Computed values

- MoSi5C6 (space group Cm): r2SCAN meta-GGA a-axis length 10.42 Å, b-axis lattice constant 3.064 Å, c 8.990 Å
- Sc2InAl2N5 (space group R-3m), Cd substituting for Al, 1 in 8: MACE-MPA-0 (machine-learned potential) ΔE_sub 4.43 eV
- ferroelectric LiNbO₃ (11-20), 5.1 Å slab: PBE0@PBE calculated minimum direct energy gap 6.219 eV; vs experiment: bulk LiNbO3 (R3c): smallest direct gap 4.12 eV (optical absorption)
- Ge5 N8 Si1 (space group I-4), neutral point defect V(Ge) (site 1 of 2), periodic cell with 28 atoms: DFT (PBE) total magnetization of the cell 4.001 Bohr magnetons
- Al1 As4 In2 Sc1 (space group P3m1): PET-MAD-S 1.6 (machine-learned potential) ΔEf -0.58 eV/atom
- tetragonal HfO₂ (100), 7.1 Å slab: DFT (PBEsol) calculated bandgap energy 3.60 eV; vs experiment: bulk HfO2 (monoclinic, P21/c): band gap 5.7 eV
- wurtzite CdS (space group P63mc): r2SCAN0 calculated largest gap near EF 3.229 eV, calculated gap between the highest occupied and lowest unoccupied levels 3.229 eV; vs experiment: band gap 2.42 eV
- Sb2Se3 (space group Pnma), sheet, 4 layers: PBE+D3(BJ) mean nearest-neighbour distance 2.680 Å, distance between the outermost atomic planes 22.89 Å, average interlayer spacing 5.892 Å
- Hf1 O4 Zr1 (010) (space group Pc), 15.0 Å slab: DFT (PBE) electron affinity 3.58 eV
- Al1 In1 O3 (100) (space group C2/m), 6.4 Å slab: DFT-LDA (remark: doubtful: it includes the strain energy of another functional's geometry) specific surface energy 0.72 J/m^2
- P1 W1, (100) slab, ca. 11 Å thick, outermost phosphorus exchanged for antimony: revPBE calculated bandgap energy 0.00 eV
- B2 MgAu (110), 11.5 Å slab: DFT (PBEsol) electronic density of states near the Fermi level (within about 0.2 eV) 0.332 states/eV per atom
- N4 Na1 Sc1 Zn4 (space group P2/m): PBE0 calculated bandgap energy 2.77 eV
- Hg1 S1 Se2 Te2 Zn4 (space group R3m): DFT (PBEsol) (remark: doubtful: the k-mesh, or the interpolation on it, may be too coarse) volume 25.3 Å³/atom
- NbMo5, (100) film, about 8 Å thick ({111} on the underlying cubic axes), with W for the outermost Mo: r2SCAN+SOC electronic density of states near the Fermi level (within about 0.2 eV) 0.726 states/eV per atom
- Ga3 In2 Sc3 (space group P-6m2), point defect Cd(In) (site 2 of 2), dopant: Cd, 25%: DFT (PBE) electronic density of states near the Fermi level (within about 0.4 eV) 0.826 states/eV per atom
- SiO2 (space group Cc), (010) surface, 8.8 Å film: HSE06@PBE calculated bandgap energy 3.54 eV; vs experiment: bulk SiO2 (phase not stated): band gap 9.0 eV (300 K)
- C1 Si1 (space group I4/mmm), biaxially strained by +2% in the (001) plane: DFT (PBEsol) a-axis length 2.912 Å, c 3.989 Å
- Ga2Al2N3P (space group P3m1), neutral Ga vacancy (4-fold site), 32-atom cell, from the pure elements: r2SCAN meta-GGA (remark: doubtful: it includes the strain energy of another functional's geometry) formation energy 5.33 eV
- HfMn2 (space group P63/mmc): DFT (PBE) (remark: doubtful: it includes the strain energy of another functional's geometry) ΔEf -0.27 eV/atom; vs experiment: formation enthalpy -60.9 kJ/mol (powder, high-temperature direct synthesis calorimetry)
- B2 ScRu (110) (space group Pm-3m), 13.4 Å slab: DFT (PBE) electronic density of states near the Fermi level (within about 0.2 eV) 0.824 states/eV per atom
- Al4 F3 N3 (100) (space group C2), 8.1 Å slab: DFT (PBEsol) electron affinity 3.32 eV
- O4 Si1 Zn2 (010) (space group Pbam), 14.0 Å slab: DFT (PBEsol) electron affinity 3.68 eV
- Zr3TiSe8 (space group Pmm2): r2SCAN+D3(BJ) volume 26.0 Å³/atom